Q: What does revPBE0 give for Ga4BAs5 [I-4m2, #119] (+1% uniaxial strain along [100])?
A: The computed lowest direct band-gap energy E_dir is 1.786 eV, the E(ε) − E(0) is 0.891 meV/atom and the applied uniaxial stress (σ > 0 for tension) is 1.339 GPa.

When unstrained AgAlS2 (I-42d) is measured, the band gap is 3.13 eV (single crystal, room-temperature gap).
Task: estimate the WC result for AgAlS2 (silver aluminum sulfide) [P3m1, #156] (+3% biaxial strain in the (0001) plane).
Answer: computed lowest direct band-gap energy E_dir 1.905 eV